Calculated properties

According to r²SCAN+U+rVV10, Br6 Mn1 Sr1 [R3̄, no. 148] has a calculated bandgap of 0.39 eV.
At the r2SCAN level, Ag1 Al2 [I4/mcm, no. 140] shows a ρ_calc of 5.16 g/cc, an E_coh per atom of 3.25 eV per atom and a DOS at the Fermi level of 0.331 per eV per atom.
According to r2SCAN, O1 Ti3 [R3̄, no. 148] has a ρ_calc of 4.87 g/cc, an E_hull (compound itself excluded from the hull) of -23 meV atom⁻¹ and a DOS at the Fermi level of 0.36 per eV per atom.
According to r²SCAN+rVV10, Bi3 Cl1 O2 S2 [P4/nmm, no. 129] has a mean atomic volume of 20.5 Å³ per atom.
According to HSE06, Cu2 Mg1 Te2 [P3̄m1, no. 164] has a calculated minimum direct energy gap of 1.90 eV.
In experiments on HfO2 (P21/c), the smallest direct gap is 5.61 eV (monoclinic, powder, 300 K, diffuse reflectance). According to HSE06, monoclinic HfO₂ has a calculated minimum direct energy gap of 5.79 eV.
At the r2SCAN level, Cs3ReN3 [C2/m] shows a magnetic moment of 0.00 Bohr magnetons per atom.
At the r2SCAN level, YBe3Al2 [Cmmm] shows a magnetic moment of 0.00 Bohr magnetons per atom.
According to r2SCAN, Li1 S3 Ta1 [R3c, no. 161] has an electron effective mass for density of states calculations of 2.98 m_0, an electron effective mass in the lightest direction of 0.50 m_0, an electron effective mass in the heaviest direction of 0.67 m_0, an interband spacing to the next-higher band at the electron band edge of 0.34 eV, a DOS effective mass md* for holes of 1.90 m_0 and a mh* along the lightest direction of 0.64 m_0.
Experimentally, I1 Li1 O3 (P63) has a size of the birefringence of 0.15 (α, single crystal, approximate, no - ne). At the crystal optics for second-harmonic generation (r²SCAN's bands, shifted to HSE06's gap) level, I1 Li1 O3 [P6₃, no. 173] shows a shortest phase-matched second-harmonic wavelength of 294 nm and a Δn(1064 nm) of 0.115.
According to Boltzmann equation in PET-MAD, on a structure that the potential relaxed and DFT didn't, Be1 F4 Pd1 [I4̄, no. 82] (temperature: 300) has a relative coherence contribution to the lattice thermal conductivity at 300 K (BTE, machine-learned potential) of 2 %, a relative contribution of four-phonon processes to the scattering of heat-carrying modes at 300 K, from the Boltzmann transport equation with a machine-learned potential of 8 % and a phonon mean-free-path at a normalised accumulated thermal conductivity of 0.5 at 300 K (Peierls–Boltzmann equation, ML interatomic potential) of 28.6 nm.
At the HSE06 level, Hg7 O36 Sr5 Ti12 [Immm, no. 71] shows a calculated bandgap of 3.13 eV.
At the PBEsol level, Bi5 La3 Li1 [P6₃/mcm, no. 193] shows a magnetic moment of 0.00 Bohr magnetons per atom.
According to r²SCAN+rVV10, Nb5 Se16 Sn6 [C2, no. 5] has a formation energy per atom of -0.77 eV per atom.
At the r2SCAN level, Ge1 La1 Ni1 [I4₁md, no. 109] shows a ρ_calc of 7.08 g/cc, an E_hull (compound itself excluded from the hull) of -32 meV atom⁻¹, an E_coh per atom of 4.92 eV per atom and a DOS at the Fermi level of 0.75 per eV per atom.
According to r²SCAN+rVV10 with independent particles and G0W0's gap, at 589 nm, O6 Sn1 Ta2 [C2/c, no. 15] (gap: G0W0, wavelength: 589, thickness: 500) has a refractive index n at 589 nm (below the direct band gap) of 2.31 and a Δn at 589 nm (for hν < direct Eg) of 0.158.